Simulation summary

DFT-PBE gives AgAlCu2 (space group R-3m, rhombohedral) (at 4 GPa) a volume of 14 Å^3/atom.
EAM (force field) predicts that B11 AgZr (space group P4/nmm, tetragonal) (-0.5% biaxial strain in the (100) plane) has a volume of 20 Å^3/atom. As measured, unstrained AgZr (P4/nmm) has a volume of 19.85 Å³/atom (diffraction).
PET-OMAD-S (machine-learned potential) gives In3GaSb2P2 (space group Cmm2) (at 1 GPa) a volume of 28 Å^3/atom.
DFT (LDA) predicts that Ge2O8SiZr (space group C2/m, monoclinic) has a volume of 9 Å^3/atom.